[PBE0@PBE] Sb4Se5S, sheet, +1.6% uniaxial strain in its plane, at right angles to a shortest lattice vector, other dimensions held: calculated min. direct gap = 2.288 eV
[GGA-PBEsol] YScSi2O7 [C2], -0.8% biaxial strain in the (100) plane: calculated min. direct gap = 4.958 eV
[GGA-PBEsol] LiBiV2O7 [C2]: calculated min. direct gap = 2.430 eV
[DFT-LDA] 2H-WSSe [P6₃mc, #186]: calculated min. direct gap = 1.707 eV; vs measured: WSSe (alloy, P63/mmc): optical gap 1.77 eV (1 layer, micro-photoluminescence peak)
[GGA-PBEsol] Hf2TiS6, sheet, -0.75% biaxial strain in its plane: calculated min. direct gap = 0.456 eV
[HSE06@PBE] orthorhombic InBN₂ [Pmmn, #59]: calculated min. direct gap = 1.719 eV
[rev-vdW-DF2] hexagonal phosphorus tribromide (PBr₃) [P6₃, #173], -1% (0001) biaxial strain: calculated min. direct gap = 2.877 eV
[GGA-PBE] tetragonal BaSr₂Hf₃O₉ (barium strontium hafnium oxide) [P4/mmm, #123]: calculated min. direct gap = 4.031 eV
[GGA-PBEsol] ilmenite sodium antimonate [R3̄, #148]: calculated min. direct gap = 2.936 eV; vs measured: band gap 3.6 eV (ilmenite)
[r²SCAN] Si5GeN8 [Cc], -1% biaxial strain in the (001) plane: calculated min. direct gap = 5.106 eV
[HSE06@PBE] tetragonal yttrium(III) oxide (Y₂O₃) [P4̄2₁c, #114], +1.6% (110) biaxial strain: calculated min. direct gap = 4.937 eV; vs measured: unstrained Y2O3 (Ia-3): band gap 5.6 eV (approximate)
[PBE0@PBE] rhombohedral cadmium metastannate (CdSnO₃) [R32, #155], +3% (112̄0) biaxial strain: calculated min. direct gap = 2.380 eV; vs measured: unstrained CdSnO3 (Pnma): band gap 3.0 eV (powder)